DFT results

When BN in #187 is calculated with DFT (LDA), the atomic volume is 8.6 Å3/atom. Measurements on BN (F-43m) find a volume of 5.91 Å³/atom (diffraction).
When a sheet of GeS (-1.2% biaxial strain in its plane) is calculated with WC, the ionization potential (IP) is 4.52 eV.
When cubic CdRbF3 in #221 is calculated with SCAN, the electron effective mass m* is 0.44 m₀.
When Al4PAs3 in #38 is calculated with GW (G0W0@PBE), the computed lowest direct bandgap is 2.014 eV.
When the lanthanum ruthenium silicide LaRu3Si2 in #191 (started as P63/mcm) is calculated with SevenNet-0 (machine-learned potential), the atomic volume is 16.9 Å3/atom. In the lab, LaRu3Si2 (P63/m) shows a volume of 16.55 Å³/atom (diffraction).
We ran HSE03 on 2H-GaCuO2 and found that its computed lowest direct bandgap is 3.531 eV. In experiments on GaCuO2 (Pna21), the band gap is 1.47 eV (powder, diffuse reflectance absorption edge).
We ran DFT (LDA) on HfSSe in #156 and found that its K_0 is 40 GPa.
When the magnesium zinc telluride MgZn2Te3 in #44 (+1% biaxial strain in the (001) plane) is calculated with DFT-PBE, the m_h* (harmonic average over directions) is 0.249 m₀.
When LiRbSO in #156 (on the lattice of KLiSO) is calculated with PBE+D3, the computed lowest direct bandgap is 0.586 eV.
When Pb2SbCl in #156 is calculated with DFT-PBE, the ΔE_f is -0.40 eV/atom.
When the tantalum silicide TaSi2 in #191 is calculated with DFT (r2SCAN), the atomic volume is 14.5 Å3/atom. Experiment gives TaSi2 (P6422) a volume of 14.47 Å³/atom (diffraction).
We ran DFT-PBEsol on the Ag-Zn compound AgZn in #166 (on the lattice of CuZn) and found that its mean density of states in a window of roughly ±0.2 eV centred on E_F is 0.238 states/eV per atom and its mean Fermi velocity ⟨v_F⟩ is 12.63 10⁵ m/s.